Formula  Symmetry  System  Method  Remark  Result  experimental value
ordered InSe₀.₇₅S₀.₂₅  P3m1  -  PBE+D3(BJ)  -  hole mass (harmonic mean over directions) 0.152 m_e  -
Al2AsSb  P-4m2  -  PBE  -  hole mass (harmonic mean over directions) 0.178 m_e; shear modulus (Hill average) 33.59 GPa; Young's modulus (Hill average) 84.29 GPa; elastic constant C11 108.3 GPa; elastic constant C12 22.09 GPa  -
Hf2ZrTiO8  C222  +3.6% biaxial strain in the (001) plane  r2SCAN+D3(BJ)  doubtful  hole mass (harmonic mean over directions) 2.001 m_e  -
cubic BaZrO3  Pm-3m  +2.25% uniaxial strain along [001], other dimensions held  PBE  doubtful  hole mass (harmonic mean over directions) 1.288 m_e  -
Ga3Al3As2Sb4  Cm  -2.4% biaxial strain in the (100) plane, other dimensions held  MS2  -  hole mass (harmonic mean over directions) 0.212 m_e  -
ordered In₀.₂₅Ga₀.₇₅Se₀.₇₅S₀.₂₅  P3m1  -  vdW-DF  -  hole mass (harmonic mean over directions) 0.248 m_e  -
ordered WS₀.₅Se₁.₅  -  2D sheet, ΔL/L_0 = +3% along the in-plane direction orthogonal to a shortest lattice vector, other dimensions clamped  PBE  doubtful  hole mass (harmonic mean over directions) 0.422 m_e  -
I₃NaPb  Pm3̄m  -  PBE  -  hole mass (harmonic mean over directions) 0.137 m_e  -
HfO₆SiZr  P2  -  LDA  doubtful  hole mass (harmonic mean over directions) 2.314 m_e  -
cubic CsPbBr3  Pm-3m  -1.6% uniaxial strain along [111]  GLLB-SC  -  hole mass (harmonic mean over directions) 0.199 m_e  unstrained CsPbBr3 (Pnma): hole mass 0.24 m_e (single crystal, angle-resolved photoelectron spectroscopy)
GaInO₃  Cm  +1.6% [001] uniaxial strain, lateral dimensions fixed  PBEsol  doubtful  hole mass (harmonic mean over directions) 2.295 m_e  -
gamma-copper monoiodide  F4̄3m  biaxial ε_∥ = -1%, (111) plane  GFN1-xTB (tight binding)  -  hole mass (harmonic mean over directions) 0.800 m_e; energy relative to the unstrained cell 1.687 meV/atom; mean in-plane stress, positive in tension -0.894 GPa  unstrained CuI (F-43m): hole mass 1.4 m_e (from emission band temperature shift, exciton-electron collision emission)
MgS₃Ti  Cm  -  r2SCAN  doubtful: the gap is so narrow that the bands may be inverted  hole mass (harmonic mean over directions) 1.094 m_e  -
KLuS₂ (potassium lutetium sulfide)  R3̄m  -  revTPSS  -  hole mass (harmonic mean over directions) 0.465 m_e  -
NbO₅V  Cm  -3.6% biaxial strain parallel to (001), zero out-of-plane strain  PBE  -  hole mass (harmonic mean over directions) 1.946 m_e  -
ilmenite sodium metaantimonate  R3̄  -  GLLB-SC  doubtful  hole mass (harmonic mean over directions) 5.581 m_e  -
α-NaS  P-62m  +0.8% biaxial strain in the (0001) plane  PBE  -  hole mass (harmonic mean over directions) 1.074 m_e; energy relative to the unstrained cell 0.296 meV/atom; mean in-plane stress, positive in tension 0.518 GPa  -
GeWO5  I4mm  at 4 GPa  PBE  doubtful  hole mass (harmonic mean over directions) 1.465 m_e  -
brannerite-type CdV2O6  C2/m  +3% biaxial strain in the (010) plane  AM05  -  hole mass (harmonic mean over directions) 1.275 m_e; energy relative to the unstrained cell 7.307 meV/atom; mean in-plane stress, positive in tension 2.822 GPa  -
Ga5Al3Se8  P3m1  +3% biaxial strain in the (0001) plane, other dimensions held  PBE+D3  -  hole mass (harmonic mean over directions) 0.238 m_e  -
PbCd2SeTe2  Imm2  -  LDA  -  hole mass (harmonic mean over directions) 0.602 m_e  -
ordered CuIn₀.₅Ga₀.₅O₂  P3̄m1  -  PBE  doubtful  hole mass (harmonic mean over directions) 3.048 m_e  -
Ba₃O₉SnTi₂  Cmmm  -  r2SCAN  doubtful  hole mass (harmonic mean over directions) 1.300 m_e  -
ordered ZnS₀.₅Te₀.₅  P4̄m2  biaxial ε_∥ = -1.5%, (110) plane  GLLB-SC  -  hole mass (harmonic mean over directions) 0.272 m_e  -
ordered Ge₀.₅Si₀.₅O₂  Imm2  -  TPSS  doubtful  hole mass (harmonic mean over directions) 2.232 m_e  -
GeSi2O6  C222  -  r2SCAN  doubtful  hole mass (harmonic mean over directions) 2.829 m_e  -
Sb₂Se₃ (diantimony triselenide)  Pnma  biaxial ε_∥ = -2%, (100) plane  LDA  doubtful: the k-points may have missed a band edge, or a crossing of bands  hole mass (harmonic mean over directions) 0.520 m_e  -
ordered WSe₁.₅Te₀.₅  Imm2  biaxial ε_∥ = -1%, (010) plane  PBE+D3(BJ)  -  hole mass (harmonic mean over directions) 0.576 m_e; energy relative to the unstrained cell 2.867 meV/atom; mean in-plane stress, positive in tension -2.160 GPa  -
ordered Ge₀.₂₅Si₀.₇₅O₂  Immm  +3% biaxial strain parallel to (010), zero out-of-plane strain  PBEsol  -  hole mass (harmonic mean over directions) 1.353 m_e; energy relative to the unstrained cell 33.26 meV/atom; mean in-plane stress, positive in tension 20.06 GPa  -
Ba₂O₆PbZr  P4/mmm  under uniaxial strain of +2% in the [001] direction  PBEsol  doubtful  hole mass (harmonic mean over directions) 0.852 m_e  -
K₄P₂Zn  C222₁  biaxial ε_∥ = +3%, (001) plane  TPSS  doubtful  hole mass (harmonic mean over directions) 1.485 m_e  -
Cs5RbF6  P-3m1  -  PBE+D3(BJ)  -  hole mass (harmonic mean over directions) 3.241 m_e  -